With SevenNet-l3i5 (machine-learned potential), we obtain for ZrSnSe4 (P-4m2) a stiffness matrix element C11 of 59.83 GPa, a stiffness matrix element C12 of 76.21 GPa, a stiffness matrix element C13 of 45.19 GPa, a stiffness matrix element C33 of 72.46 GPa and a stiffness matrix element C44 of -14.15 GPa.

With PET-MAD-S 1.6 (machine-learned potential), we obtain for ordered GaP₀.₅Sb₀.₅ (R3m) an atomic volume of 24.4 A^3/atom.

Calculations on SbInS2 (P-6m2) with DFT-PBEsol yield a ρ_calc of 4.935 g cm⁻³, a mean nearest-neighbour (NN) spacing of 2.689 angstrom, a unit cell dimension a of 3.640 angstrom, a c-axis length of 8.819 angstrom and an avg. NN distance at the Sb site (6 neighbors) of 2.723 angstrom.

Calculations on Ba2SrTi3O9 (Cmm2) (-2.4% biaxial strain in the (010) plane) with DFT (LDA) yield a computed direct gap Eg,dir of 1.731 eV.

With SevenNet-l3i5 (machine-learned potential), we obtain for C1 N1 Zr2 (Fmmm) a ΔE vs. Pmmn order of 2.082 meV/atom.

Calculations on C1 Ge3 Si2 (P3m1) (+2% (112̄0) biaxial strain) with DFT (LDA) yield a N(E) within ~0.2 eV of EF of 0.096 states/eV per atom.

Calculations on O2 Sn1 Zn1 (P4mm) (pressure: 2 GPa) with PBE+D3(BJ) yield an atomic volume of 15.6 A^3/atom.

Calculations on S3 Se1 Te1 Zn5 (C222) with DFT-PBEsol yield an atomic volume of 21.4 A^3/atom.

With MACE-MPA-0 (machine-learned potential), we obtain for Bi1 O6 Pb2 Ta1 (R3̄) (ε_[112̄0] = +1%, uniaxial) a strain-induced change in total energy of 0.384 meV/atom and a σ_uniaxial (tensile > 0) of 0.798 GPa.

Calculations on K2 Nb1 O6 Sb1 (P4/mmm) (-0.8% (001) biaxial strain) with DFT-PBEsol yield a unit cell dimension a of 3.955 angstrom, a c-axis length of 7.961 angstrom, a ρ_calc of 5.186 g cm⁻³, a mean nearest-neighbour (NN) spacing of 2.143 angstrom, a shortest O nearest-neighbour distance of 1.977 angstrom and a longest O bond length in the first coordination shell of 1.996 angstrom.

Calculations on Co3 Cu3 Fe2 (P4mm) with DFT-PBEsol yield an atomic volume of 11.0 A^3/atom.

With DFT-PBEsol, we obtain for Nb1 O4 Ru1 (Cmmm) (+2% biaxial strain in (001), no Poisson relaxation) a magnetization M of 0.12 μB/atom.

Calculations on Cd1 S3 Se1 Zn3 (P3m1) (+4.5% (0001) biaxial strain) with Stillinger-Weber (force field) yield a minimum optical phonon frequency ω_min at the Γ point (imaginary modes negative) of 60.67 cm-1.

Calculations on MnFeNi6 (P4/mmm) (+2.4% biaxial strain in the (110) plane) with MACE-MPA-0 (machine-learned potential) yield a strain-induced change in total energy of 14.87 meV/atom and an average in-plane normal stress (+ tensile, − compressive) of 8.536 GPa.

With DFT-PBE, we obtain for SrAl2HfO6 (Imm2) (at 3 GPa) an atomic volume of 10.4 A^3/atom.

With r2SCAN+D3(BJ), we obtain for Ga7AlP3As5 (Cm) (remark: doubtful: it includes the strain energy of another functional's geometry) a formation enthalpy of -0.48 eV/atom.

With DFT-r2SCAN, we obtain for Os2MgZn4Ga (R-3m) a N(E) within ~0.2 eV of EF of 0.379 states/eV per atom.

With DFT-PBEsol, we obtain for h-scandium nitride (P6₃/mmc) (remark: doubtful) a static relative permittivity of 34.5. When ScN (Fm-3m) is measured, the static permittivity is 29.5 (film, spectroscopic ellipsometry).

Calculations on Au1 Pb4 Rh1 (I422) (ε_[110] = -1.6%, uniaxial) with DFT-PBE yield a N(E) within ~0.2 eV of EF of 0.507 states/eV per atom, a strain-induced change in total energy of 1.161 meV/atom and a σ_uniaxial (tensile > 0) of -1.006 GPa.

Calculations on Ba2OsInO6 (Fm-3m) with DFT (LDA) (remark: not the ground state) yield a maximum atom-resolved spin moment of 1.561 μ_B.

With HSE06@PBE, we obtain for MgZn3O4 (P3m1) (-3.6% biaxial strain in the (11-20) plane) a computed energy band gap of 2.88 eV. Measurements on Mg0.25Zn0.75O (alloy, wurtzite, P63mc) find a band gap of 3.8 eV (film, 300 K, optical absorption).

Calculations on VZn3 (Pm-3m) with PBE+D2 yield a N(E) within ~0.2 eV of EF of 0.472 states/eV per atom and an average vF of 3.737 10⁵ m/s.

With DFT-HSE06, we obtain for Cd1 S1 Se1 Zn1 (P3m1) (keeping the HgZnSSe lattice) a computed energy band gap of 1.61 eV. Experiment gives Cd0.5Zn0.5S0.5Se0.5 (wurtzite, P63mc) a band gap of 2.43 eV (film, 300 K, optical transmission).

With DFT-r2SCAN, we obtain for ordered Ge₀.₂₅Si₀.₇₅ (P3m1) a G_VRH of 66.09 GPa, a polycrystalline Young's modulus (Hill) of 159.7 GPa, a stiffness matrix element C11 of 190.8 GPa, a stiffness matrix element C12 of 48.61 GPa and a stiffness matrix element C13 of 31.21 GPa.